Compound & Space group & System & Method & Remark & Result & observed \\
\hline
InGa2AlO6 & Cm & +1% biaxial strain in the (010) plane & MACE-MPA-0 (machine-learned potential) & - & strain energy per atom 1.983 meV/atom; average of the two in-plane principal stresses (tension taken as positive) 2.716 GPa & - \\
wurtzite indium monophosphide & - & - & GFN1-xTB (tight binding) & - & volume per atom 26.7 Å^3/atom & InP (F-43m): volume = 25.41 Å³/atom (diffraction) \\
1T-hafnium(IV) sulfide & P-3m1, no. 164 & +1.12% shear strain between [1-100] and [0001] & PBE+D3(BJ) & - & lowest ω_opt(Γ) (< 0 if imaginary) 151.3 1/cm; relative permittivity ε_r (electronic contribution, averaged over directions) 9.035; directionally averaged long-wavelength refractive index 3.006 & unstrained HfS2 (CdI2 type, P-3m1): electronic permittivity = 6.2 (in the basal plane, 298 K, infrared reflectance); unstrained HfS2 (P-3m1): refractive index = 2.49 \\
gadolinium yttrium antimonide (GdYSb2) & R-3m, no. 166 & - & PBE & doubtful: the average over energy may be far from the value at the Fermi level itself, and can even change the other way & DOS near E_F (about ±0.2 eV) 0.158 states/eV per atom; average v_F 5.448 10⁵ m/s; spin polarization near the Fermi level 2.09 % & - \\
ordered Ge0.5SiSn0.5C & Imm2, no. 44 & - & PBEsol & - & calculated VBM–CBM gap 0.00 eV & - \\
CoAg2Cu & Pmm2 & - & PET-OMat-S (machine-learned potential) & - & heat of formation 0.32 eV/atom & - \\
yttrium scandium indium nitride (YSc2InN4) & P2/m, no. 10 & +1.5% shear strain between [100] and [010] & HSE06 & - & calculated VBM–CBM gap 1.85 eV & - \\
ordered KCl0.75Br0.25 & Pmmm, no. 47 & +2.4% biaxial strain in the (010) plane & PET-MAD-S 1.6 (machine-learned potential) & - & strain energy per atom 3.320 meV/atom; average of the two in-plane principal stresses (tension taken as positive) 0.754 GPa & - \\